(0001)-oriented GaSn6Te8 surface (R-3) by r2SCAN+rVV10 => surface formation energy 0.20 J/m²
Mg2ScSbO6 (R3) by a hybrid's calculation of manganese's light (HSE06 ΔSCF on r2SCAN+U's structure, scaled to measurement) => Mn²⁺ emission energy 1.767 eV
(0001)-oriented Zr2CoCuGe2 surface (P3m1) by the study of adsorption in HSE06+D4 (starting from r2SCAN's structures) => energy change on hydrogen adsorption using the HSE06 hybrid functional with Grimme's D4 dispersion -1.16 eV, energy change on nitrogen adsorption using the HSE06 hybrid functional with Grimme's D4 dispersion -4.14 eV, E_ads(H) − E_ads(N) (HSE06+D4) 2.98 eV
(0 0 1)-oriented La3Ag5Zn6 surface (Immm), slab: large by DFT-r2SCAN => r2SCAN Ead(H2O) -0.84 eV, r2SCAN Ead(NH3) -0.88 eV, adsorption energy of H2O relative to that of NH3 at the r²SCAN level 0.041 eV
tetradecafluoropentacene (C2/m), boron atom occupying a carbon lattice site by r2SCAN+rVV10, against HSE06's band edges => deepest defect transition level, from the nearer of the VBM and CBM 1.14 eV, dopant acceptor ionization energy EA − EV 1.78 eV
(1 3 1)-oriented Mn2Co3Al surface (Cmmm) by RPBE => E_vac − EF 4.51 eV
ScIrSb (F-43m) by DFT-r2SCAN => atomic volume 20.9 Å³/atom
(0 0 1)-oriented Rb8Na16Sb7AsSe32 surface (I-42m) by DFT-r2SCAN => surface formation energy 0.44 J/m²
(0 0 1)-oriented Ti4NbN4 surface (I4/m) by DFT-r2SCAN (remark: on (001), next to Ti) => ΔE‡_diss(H2*, r²SCAN) 0.43 eV, energy barrier for dissociating gaseous H2 on the surface (r²SCAN) 0.312 eV, r2SCAN saddle-point energy for H2 dissociation 0.31 eV
ordered Zr0.75Ti0.25Fe2 (R3m) by DFT-r2SCAN => density 7.32 g cm⁻³, energy relative to the most stable decomposition products 2 meV/atom, E_coh 5.13 eV/atom, density of states at the Fermi level 0.61 per eV per atom
KSrP (Pnma) by DFT-r2SCAN => computed band gap 1.98 eV
Pm15AsSe8O48 (P1) by DFT-r2SCAN => density 6.47 g cm⁻³, energy relative to the most stable decomposition products 98 meV/atom
RaSi4O9 (P321) by a search for hops corrected in HSE06 (with a learned potential, which alone relaxed some or all structures) => copper interstitial migration energy along the most favorable pathway (HSE06) 1.531 eV
ordered CdSn0.5Si0.5P2 (I-4), antimony atom occupying a tin lattice site by r2SCAN, against HSE06's band edges => donor ionization energy 0.56 eV, acceptor level position above Ev 1.78 eV, deepest defect transition level, from the nearer of the VBM and CBM 0.56 eV, defect emission peak energy 1.17 eV, classical barrier for nonradiative carrier capture 1.49 eV
Tl9SmTe6 (I4/m) by r2SCAN+rVV10 (remark: 4f moments left out) => total magnetic moment per atom 0.00 Bohr magnetons per atom
Li5NbO5 (C2/m) by DFT-r2SCAN => elongation of the Wulff shape 1.42, flatness of the equilibrium crystal habit 1.31, surface area fraction of the dominant form on the equilibrium crystal shape 37 %, Wulff-averaged surface energy 0.79 J/m², formation energy E_f of 5 nm NPs -2.391 eV/atom, sphericity of the Wulff shape 0.84
magnesia (Fm-3m) by DD-RSH-CAM => computed DD-RSH-CAM minimum direct gap minus fundamental gap 0.00 eV
TiCu3Al2 (P63/mmc) by DFT-r2SCAN => transport spin polarisation Pt (negative for minority spin) 0.00 %, min. plasma freq. over all directions 3.06 eV, max. eigenvalue of the ωp tensor 3.71 eV, resistivity × mean free path (ρλ) 15.2 10⁻¹⁶ Ω m², ρ × λ (best axis) 13.9 10⁻¹⁶ Ω m², highest ρλ among the transport axes 18.7 10⁻¹⁶ Ω m²
Hf2Sb3Te (Pnnm) by DFT-r2SCAN => atomic volume 24.6 Å³/atom
Lu3Co2Ga3 (Cmcm) by r2SCAN+rVV10 => heat of formation -0.51 eV/atom
La4B6O15 (C2/c) by DFT-r2SCAN => density 5.33 g cm⁻³, energy relative to the most stable decomposition products 23 meV/atom, E_coh 7.00 eV/atom
SrAu5Zn (Imm2) by DFT-r2SCAN => atomic volume 19.7 Å³/atom
(0001)-oriented Bi2Ta3S6 surface (P63/mcm) by DFT-r2SCAN => surface formation energy 0.38 J/m²
In8As7N (F-43m) by DFT-HSE06 => computed band gap 0.00 eV
Lu8AgGe3O20 (P1) by DFT-HSE06 => computed band gap 2.03 eV
(1 1 0)-oriented CsCl-type LiAg surface (Pm-3m) by RPA, on RPBE's structures (remark: relaxed again to a volume 10% larger than its try's) => CO adsorption energy (RPA) -0.20 eV
LaSiTe3 (R-3) by DFT-r2SCAN => total magnetic moment per atom 0.00 Bohr magnetons per atom
(0 1 2)-oriented Ta2NiP surface (P21/m), nonmagnetic calculation by DFT-r2SCAN => E_vac − EF 4.35 eV
ZnTiNb2O8 (C2/c) by r2SCAN+rVV10 => heat of formation -2.87 eV/atom
CuBe2GaTe4 (I-42m) by the study of doping limits (r2SCAN+rVV10, against HSE06's band edges) => n-type doping limit below the CBM 0.73 eV, p-type Fermi-level pinning energy above the valence-band maximum -0.02 eV, higher of the two doping limits, each measured into the gap from its band edge 0.73 eV
(10-12)-oriented Mo2Co3Si Laves phase surface, nonmagnetic calculation by DFT-PBEsol => E_vac − EF 4.44 eV
(21-31)-oriented LaPt5 surface (P6/mmm) by DFT-r2SCAN => surface formation energy 1.72 J/m²